Calculated properties

Q: What does r2SCAN-L give for GaAl2BP4 in P3m1?
A: The volume is 18 Å³/atom.

Task: estimate the DFT-r2SCAN result for SrMg$_2$As$_2$ in P$\bar{3}$m1.
Answer: volume 25 Å³/atom

Q: What does r2SCAN+D3(BJ) give for FrPdO$_2$ in Cmcm?
A: The volume is 25 Å³/atom.

Q: What does DFT (LDA) give for CaTl$_2$I$_4$ in C2/m (under 1 GPa pressure)?
A: The volume is 35 Å³/atom.

Q: What does DFT-HSE06 give for Ag$_4$SnSb in P4/mmm?
A: The volume is 21 Å³/atom.

Q: What does HSEsol give for Zn$_5$Cu$_4$ in I4/mmm?
A: The volume is 13 Å³/atom.

Task: estimate the PET-OMat-S (machine-learned potential) result for WO$_3$ in Pbcm ([100] axis strained uniaxially by +1.5%) (remark: doubtful).
Answer: volume 14 Å³/atom
When unstrained WO3 (P21/c) is measured, the volume is 13.24 Å³/atom (diffraction).

Task: estimate the DFT (LDA) result for Na$_2$Pt in Fm$\bar{3}$m.
Answer: volume 24 Å³/atom

Task: estimate the SevenNet-0 (machine-learned potential) result for BeCdSn$_2$SbAs$_3$ in Cm (biaxially strained by -2.4% in the (001) plane).
Answer: volume 27 Å³/atom

Q: What does PET-OMAD-S (machine-learned potential) give for W$_3$Cr in Pm$\bar{3}$n?
A: The volume is 15 Å³/atom.

Task: estimate the r2SCAN+D3(BJ)+SOC result for RbPtF6 in R-3m (remark: doubtful: the cell's symmetry or starting geometry may have kept it from a lower structure).
Answer: volume 16 Å³/atom

Q: What does optPBE-vdW give for Hf$_2$AuC in R3m?
A: The volume is 17 Å³/atom.